Simulation summary

DFT-PBEsol gives Sc6TiTe2 in P-62m, #189 a density of 4.721 g/cm³, a mean distance to the nearest neighbour of 2.863 Å, a lattice constant a of 7.616 Å, a lattice constant c of 4.011 Å and a mean distance from the Ti site to its 6 nearest neighbours of 2.718 Å.
DFT (LDA) gives ordered Sn0.5Si0.5C in P-4m2, #115 (on the lattice of GeSiC2) a computed smallest direct gap of 2.383 eV.
DFT-PBEsol gives C11b niobium disilicide a density of 5.705 g/cm³, a mean distance to the nearest neighbour of 2.669 Å, a lattice constant a of 3.254 Å, a lattice constant c of 8.196 Å and a mean distance from the Nb site to its 10 nearest neighbours of 2.690 Å. In the lab, NbSi2 (P6222) shows a density of 5.7 g/cm³ (X-ray).
DFT-PBE gives chromium sesquioxide (Cr2O3) in R-3c, #167 (at 10 GPa) a largest spin moment on one atom of 2.467 μB. In experiments on Cr2O3 (R-3c) at ambient pressure, the ordered moment is 2.8 μB (for Cr, 4.2 K).
TPSS predicts that RuRhAl2 in P4/mmm, #123 (+2% uniaxial strain along [110], other dimensions held) has a density of states within about 0.2 eV of the Fermi level of 0.436 states/eV per atom and a mean Fermi velocity of 5.147 10⁵ m/s.
PBE0@PBE predicts that elemental silicon (Si) in C2/m, #12 (+2.4% uniaxial strain along [100]) has a computed band gap of 1.46 eV. In the lab, unstrained Si (diamond, Fd-3m) shows a band gap of 1.11 eV (298 K).
DFT (r2SCAN) predicts that Co3Ni3P2As4 in Cm has a density of states within about 0.4 eV of the Fermi level of 0.422 states/eV per atom.
WC predicts that D03 Fe3Ga in Fm-3m has a density of states within about 0.2 eV of the Fermi level of 0.834 states/eV per atom, a mean Fermi velocity of 2.514 10⁵ m/s, a spin polarisation near the Fermi level of -35.82 % and a largest spin moment on one atom of 2.383 μB. Experiment gives it an ordered moment of 1.7 μB (for Fe).
DFT-PBEsol gives CrFeCo2N4 in Cm, #8 a volume of 9.4 Å³ per atom.
PET-OMat-S (machine-learned potential) gives ZrTiNbN3 in P3m1, #156 a lowest optical phonon at the zone centre (negative if imaginary) of 130.3 cm⁻¹.
DFT-PBEsol predicts that InSc3O6 in R3, #146 (-2% biaxial strain in the (0001) plane) has an energy relative to the unstrained cell of 10.59 meV/atom and a mean in-plane stress, positive in tension of -7.196 GPa.
DFT-PBEsol predicts that ordered W0.5Mo0.5B2 in R-3m, #166 (+1.5% biaxial strain in the (10-10) plane, other dimensions held) has a density of states within about 0.4 eV of the Fermi level of 0.295 states/eV per atom, an energy relative to the unstrained cell of 9.740 meV/atom and a mean in-plane stress, positive in tension of 11.84 GPa.
DFT-PBEsol predicts that LaScTa2O8 in Cm, #8 has a volume of 13.3 Å³ per atom.
SCAN predicts that LuGaAl2O6 in R3, #146 has an electron effective mass of 0.38 electron masses.
DFT-PBEsol predicts that L12 Pt3Mn in Pm-3m (spins ferromagnetic) has a density of states within about 0.4 eV of the Fermi level of 0.829 states/eV per atom, a spin polarisation near the Fermi level of 31.21 % and a largest spin moment on one atom of 3.804 μB. In experiments on Pt3Mn (Pm-3m), the ordered moment is 3.6 μB (for Mn).
DFT (r2SCAN) predicts that Bi2RuTiO6 in R3, #146 has an electron effective mass of 0.32 electron masses.
DFT-PBE predicts that cassiterite (tin(IV) oxide) (+1.6% biaxial strain in the (001) plane, other dimensions held) has an electron effective mass of 0.15 electron masses. In the lab, unstrained SnO2 (P42/mnm) shows an electron mass of 0.3 m_e (density-of-states).
MACE-MPA-0+D3(BJ) (machine-learned potential) predicts that In5GaAs2P4 in P1 (-2% uniaxial strain along [010]) has an energy relative to the unstrained cell of 2.441 meV/atom and a uniaxial stress, positive in tension of -1.513 GPa.
DFT (LDA) gives wurtzite aluminium nitride in P63mc, #186 (+1.6% uniaxial strain along [0001], other dimensions held) (remark: without LO-TO splitting) a highest zone-center phonon of 715 cm⁻¹. Experiment gives AlN (F-43m) a highest zone-centre phonon of 646 cm⁻¹ (film, infrared spectroscopic ellipsometry).
revTPSS gives BiAlPAs in Pmm2, #25 (at 1 GPa) (remark: doubtful) a density of states within about 0.2 eV of the Fermi level of 0.179 states/eV per atom.
DFT-PBE predicts that Pb2ZrTiO6 in I4/m (+1.6% biaxial strain in the (001) plane) has a computed band gap of 2.07 eV.
DFT (r2SCAN) gives tetragonal hafnium(IV) oxide a volume of 10.9 Å³ per atom. When HfO2 (P21/c) is measured, the volume is 11.53 Å³/atom (diffraction).
DFT-PBE gives InSbPAs in Pmm2, #25 a volume of 24.5 Å³ per atom.
EAM (force field) gives Co2NiCu in Cm, #8 a lowest optical phonon at the zone centre (negative if imaginary) of 127.8 cm⁻¹.
PBE+D3 gives MgZnF4 in I41/amd (at 2.5 GPa) an electron effective mass of 0.45 electron masses.
r²SCAN+D3(BJ)-ATM predicts that V2Mo2O11 in R-3m, #166 (remark: doubtful) has a hole mass (harmonic mean over directions) of 2.068 m_e.
DFT-PBE gives ordered In0.5Ga0.5Sb in Pmc21, #26 a formation energy of -0.12 eV per atom.
GW (G0W0 from PBE) gives Cd2HgS2Se in P3m1, #156 a computed smallest direct gap of 0.652 eV.
MACE-MPA-0 (machine-learned potential) predicts that IrCu in P-6m2 has a formation energy of 0.10 eV per atom.
revPBE predicts that ordered Na1.5Li1.5Sb in P3m1, #156 (on the lattice of Na3Li3As2) has an electron effective mass of 0.35 electron masses.
DFT-PBEsol gives MoNbTi2O8 in C2/m, #12 (-3% biaxial strain in the (010) plane, other dimensions held) a magnetic moment of 0.14 μB per atom.
GFN1-xTB (tight binding) predicts that Al4NPAs2 in R3m, #160 has an elastic constant C44 of 20.74 GPa, a Poisson's ratio (Hill average) of 0.345, a Vickers hardness (empirical estimate) of 3.788 GPa, a longitudinal speed of sound in a polycrystal of 5.701 km/s, a transverse speed of sound in a polycrystal of 2.773 km/s and an elastic Debye temperature of 346.1 K.